Nb2Ta3P5 (space group Cm) by MACE-MPA-0 (machine-learned potential) → average volume per atom 15.5 Å3/atom
Pb3Si2C (space group I-4m2) by PBE → average volume per atom 26.7 Å3/atom
NiS (space group Fm-3m), -1% biaxial strain parallel to (001) by WC (remark: doubtful: the result may have an error that comes from the set-up or the analysis) → N(E_F) 0.627 states/eV per atom
GeSi3 (space group Pm), -4.5% biaxial strain parallel to (001) by MACE-MPA-0 (machine-learned potential) → energy difference ΔE with respect to the unstrained lattice 52.90 meV per atom, average of the two in-plane principal stresses (tension taken as positive) -9.312 GPa
Zn3MgS4 (space group Pm-3m), pressure: 10 GPa by LDA → average volume per atom 14.7 Å3/atom
YPrO2F2 (space group R3m) by SevenNet-0 (machine-learned potential) (remark: without LO-TO splitting) → highest optical phonon frequency at Γ 440 cm^-1
Ga2CdZn2GeO8 (space group Cm), uniaxial [010] strain of -1% by PBE (remark: doubtful) → hole effective mass (harmonic mean over directions) 2.258 m₀
NbScPb2O6 (space group Amm2) by HSEsol → computed direct band gap 3.692 eV; vs experiment: NbScPb2O6 (alloy, Pm-3m): band gap 3.2 eV (optical absorption edge)
VTiSe2Te2, two-dimensional structure, biaxial in-plane strain ε = -2% by LDA → density of electronic states g(E) within roughly 0.2 eV on either side of the Fermi level 0.757 states/eV per atom, degree of spin polarisation around E_F 21.19 %, highest spin magnetic moment among all atomic sites 0.532 μ_B
Al8Co4Sc (space group I4/mmm), +0.8% biaxial strain parallel to (110) by PBEsol → strain component in the direction normal to (110) -0.468 %
Ga2NP (space group R-3m) by PET-OMAD-S (machine-learned potential) → average volume per atom 12.8 Å3/atom
Zr2TiHfSe8 (space group C222) by AM05 → ΔE_f -1.14 eV per atom
WP (space group P-6m2) by PBEsol → average volume per atom 14.3 Å3/atom; vs experiment: WP (Pnma): volume 14.39 Å³/atom (diffraction)
Pb4SSe2Te (space group Cm) by PBEsol → average volume per atom 28.9 Å3/atom
Nb2LiCsS6 (space group R32) by PBEsol → density 4.057 g/cm^3, mean distance to the closest neighbouring atom 2.506 Å, cell parameter a 6.662 Å, unit-cell parameter c 16.55 Å, avg. NN distance at the Cs site (3 neighbors) 3.145 Å
TaWSe2Te2 (space group P-6m2) by rev-vdW-DF2 → ΔE_f -0.43 eV per atom
MoS2, two-dimensional structure, biaxial in-plane strain ε = +2.4% by LDA → energy difference ΔE with respect to the unstrained lattice 17.91 meV per atom, average in-plane stress (tensile positive) 4.039 N/m
In3SrLiP4 (space group P-43m) by PBEsol → density 4.021 g/cm^3, mean distance to the closest neighbouring atom 2.562 Å, cell parameter a 6.149 Å, avg. NN distance at the Li site (4 neighbors) 2.477 Å
AlAgO2 (space group R3m), pressure: 1.5 GPa by PBE → volumetric strain -0.991 %
Zn5S2Se2Te (space group I-4m2) by LDA → lowest ω_opt(Γ) (< 0 if imaginary) 51.39 cm^-1
GaAlScN3 (space group C2/c) by r2SCAN → hole effective mass (harmonic mean over directions) 0.536 m₀
ZnHgSSe (space group R3m) by PBE → ΔE_f -0.43 eV per atom
B1 MgO by GW (G0W0 from PBE) → computed direct band gap 7.225 eV; vs experiment: band gap 7.67 eV (rocksalt, direct)
GaAlSe3 (space group C2/m) by rev-vdW-DF2 → computed direct band gap 0.229 eV